DFT results

Ga5P2As3 [Cm], neutral As-on-Ga antisite (site 3 of 5), 30-atom cell by DFT (PBE) → average outward displacement of the defect's nearest neighbors 0.129 angstrom, largest displacement magnitude among host-lattice atoms 0.187 angstrom
GeAsSe, neutral missing arsenic atom (v<sub>As</sub>) in a sheet, 24-atom cell, chemical potentials of the pure elements by DFT (r2SCAN) → energy of formation 2.0 eV
2H-tungsten telluride [#194], nanosheet, number of layers: 3 by rev-vdW-DF2 → electron affinity χ 3.9 eV
SnSSe [#156], nanosheet, number of layers: 2 by PBE0@PBE → electron affinity χ 4.6 eV
TaGe2 [P6222], (0001) surface, 9.0 Å film by BLYP (remark: doubtful: it includes the strain energy of another functional's geometry) → surface energy 1.0 J/m^2
LaNiBN [#129], neutral antisite boron on the nickel sublattice (B<sub>Ni</sub>), 32-atom cell, chemical potentials of the pure elements by DFT (PBE) → energy of formation 1.4 eV
GaAl3N4 [P-43m], Se substituting for N, 1 in 16 by DFT (PBEsol) (remark: doubtful) → total magnetization of the cell 0.124 μ_B, maximum site-projected spin moment 0.007 μ_B
sodium tetraselenophosphate (Na<sub>3</sub>PSe<sub>4</sub>) [#114], antimony incorporated on the phosphorus sublattice (Sb<sub>P</sub>), 1 in every 4 substituted by DFT (PBE) → cell length a 7.425 angstrom, lattice constant c 7.490 angstrom, ⟨d⟩ from the doped site to its 4 NNs 2.513 angstrom, change in average atomic volume 2.185 %
GeSiO<sub>4</sub> [#7] by SevenNet-l3i5 (machine-learned potential) → formation energy from the elements -2.2 eV atom⁻¹
CdInGaSe<sub>4</sub> [#82] by DFT (PBE) → direction-averaged hole mass m<sub>h</sub> (harmonic mean) 0.313 m_0, G<sub>VRH</sub> 16.53 GPa, polycrystalline Young's modulus (Hill) 41.41 GPa, elastic stiffness constant C<sub>11</sub> 41.09 GPa, elastic stiffness constant C<sub>12</sub> 21.51 GPa, elastic stiffness constant C<sub>13</sub> 20.94 GPa
Ga<sub>5</sub>PAs<sub>4</sub> [#8] by DFT (r2SCAN) → cell length a 13.18 angstrom, lattice parameter b 3.978 angstrom, lattice constant c 9.737 angstrom
MgTaNbO<sub>6</sub> [#113], neutral antisite magnesium on the tantalum sublattice (Mg<sub>Ta</sub>), 36-atom cell, chemical potentials of the pure elements by MACE-MPA-0 (machine-learned potential) → energy of formation 7.5 eV
ZrTi<sub>2</sub>N<sub>3</sub> [#164], hafnium incorporated on the zirconium sublattice (Hf<sub>Zr</sub>), 1 in every 4 substituted by DFT (r2SCAN) → N(E) within ~0.4 eV of E<sub>F</sub> 0.371 states/eV per atom
GeSi5N8 [Pm], O substituting for N (site 1 of 8), 6.25% O by DFT (PBE) → cell length a 7.791 angstrom, lattice parameter b 2.954 angstrom, lattice constant c 7.890 angstrom, ⟨d⟩ from the doped site to its 3 NNs 1.886 angstrom, change in average atomic volume 1.757 %
HgMgS<sub>2</sub> [#123] by DFT (PBEsol) → N(E) within ~0.2 eV of E<sub>F</sub> 0.223 states/eV per atom, average electron speed at the Fermi level 5.895 10⁵ m/s
CdBeSeTe [P3m1], (11-20) surface, 8.3 Å film by DFT (PBE) → electron affinity χ 3.8 eV
Cu3Ti-type Cu<sub>3</sub>Sn, (100) slab, 4.3 Å thick film by DFT (LDA) → calculated electronic band gap 0.0 eV; vs experiment: bulk Cu3Sn (Cmcm): band gap = 0 eV (metallic, no gap)
TaNbC<sub>2</sub> [#187], (11-20) slab, 5.6 Å thick film by DFT (PBEsol) → electron work function 4.1 eV
Ga<sub>2</sub>AlP<sub>2</sub>Sb [#156], (11-20) slab, 8.0 Å thick film by PBE+D3 (remark: doubtful: it includes the strain energy of another functional's geometry) → surface energy 0.7 J/m^2
Ba2Ge [Pnma], (010) surface, 5.5 Å film by DFT (PBE) → surface energy 0.3 J/m^2
RuNi [#166], (11-20) slab, 5.2 Å thick film by DFT (PBEsol) → N(E) within ~0.2 eV of E<sub>F</sub> 2.043 states/eV per atom
AlGaPAs [#42] by DFT (PBEsol) → cell length a 7.863 angstrom, lattice parameter b 7.865 angstrom, lattice constant c 22.25 angstrom
boron monoarsenide (BAs) [#194], carbon incorporated on the arsenic sublattice (C<sub>As</sub>), 1 in every 24 substituted by rev-vdW-DF2 → ΔE<sub>sub</sub> 0.3 eV
LaY<sub>2</sub>LuO<sub>6</sub> [#6], hafnium incorporated on the yttrium sublattice (Hf<sub>Y</sub>) (7-fold site), 1 in every 6 substituted by PBE0 → calculated largest spacing between adjacent energy levels near the Fermi level 4.180 eV, calculated HOMO-LUMO energy gap ΔE<sub>HL</sub> 1.645 eV, total magnetization of the cell 1 μ_B, maximum site-projected spin moment 0.064 μ_B
Li<sub>3</sub>TlTe<sub>2</sub>Se [#123] by DFT (r2SCAN) → bulk modulus B<sub>0</sub> 31 GPa
WMoCo6 [P-6m2] by DFT (LDA) (remark: doubtful: it includes the strain energy of another functional's geometry) → formation energy from the elements -0.2 eV atom⁻¹
HfTiO4 [Pmma] by DFT (PBEsol) → average volume per atom 13 Å^3/atom
HfZrN<sub>2</sub> [#187] by DFT (PBEsol) → bulk modulus B<sub>0</sub> 275 GPa
TiPtSiGe [#26], (010) slab, 19.6 Å thick film by DFT (PBE) → surface energy 1.4 J/m^2
CaGa<sub>2</sub>P<sub>2</sub> [#194], (11-20) slab, 5.8 Å thick film by DFT (PBE) → surface energy 0.9 J/m^2
InGaAs2 [P3m1], neutral As interstitial, 36-atom cell, from the pure elements by PET-OMat-S+D3(BJ) (machine-learned potential) → energy of formation 2.1 eV
CuHfZr [#12] by DFT (PBEsol) → mean separation ⟨d⟩ between zirconium and its 4 closest neighbors 2.803 angstrom, mean separation ⟨d⟩ between hafnium and its 4 closest neighbors 2.731 angstrom